formula; space group; method; calculated bandgap [eV]; measured
NbIBr3; Immm; HSE06; 1.71; -
AgCuIn₂Sn₂S₈; C222₁; HSE06; 1.77; -
CaRh₂B₂; I4/mmm; r2SCAN; 0.00; -
Ca₄Ga₃Ge; Pmm2; r2SCAN; 0.00; -
BaGeSi₃O₉; P6̄c2; HSE06; 6.06; -
Sc₈Te; P6̄2m; r2SCAN+rVV10; 0.00; -
pyrochlore Y₂Ti₂O₇; -; HSEsol; 4.57; -
RuB2; Pmmn; r2SCAN; 0.00; band gap = 0 eV (orthorhombic layered, puckered boron honeycomb, metallic, no gap)
1T-PtTe₂; -; HSE06; 0.00; PtTe2 (layered 1T, P-3m1): band gap = 0.5 eV (monolayer, scanning tunneling spectroscopy)
Ni3PtGe4; P21/m; r2SCAN; 0.00; -
Zr3TiMo8O32; C2; DD-r2SCANH with spin-orbit coupling; 4.82; -
Y₂Ti₃O₉; Pnma; HSE06; 4.23; -